Computed values

Formula & Symmetry & System & Method & Mean atomic volume [Å^3/atom] & measured \\
\hline
tetragonal Mo₃Ta₂V & P4/mmm & - & LAK & 16.6 & - \\
tetragonal Al₃As₅Sb₂ & I4̄m2 & under 3 GPa & HSE06 & 24.9 & - \\
cinnabar HgTe & - & - & PET-OMat-S+D3(BJ) (machine-learned potential) & 30.4 & HgTe (F-43m): volume 33.70 Å³/atom (diffraction) \\
monoclinic LaO₉Sc₅ & Cm & ε_[010] = -2.4%, uniaxial & SevenNet-l3i5 (machine-learned potential) & 12.1 & - \\
rhombohedral AuNiS₂ & R3̄m & - & r2SCAN & 17.3 & - \\
tetragonal BGaP₂ & P4̄m2 & - & r2SCAN & 15.6 & - \\
RuPd2NiGe2 & P-4m2 & +1% uniaxial strain along [001] & r2SCAN & 14.4 & - \\
trigonal AgAlCo₂ & P3m1 & - & PBEsol & 13.1 & - \\
rhombohedral Ag₂BiCl₆Tl & R3 & - & AM05 & 28.1 & - \\
rhombohedral AlAs₅Ga₂In₂ & R3m & - & PBEsol & 24.9 & - \\
rhombohedral ordered GaP₀.₅Sb₀.₅ & R3m & - & MS-PBEl & 24.9 & - \\
tetragonal In₃Rh₄V₄Zn & I4mm & - & r2SCAN & 16.0 & - \\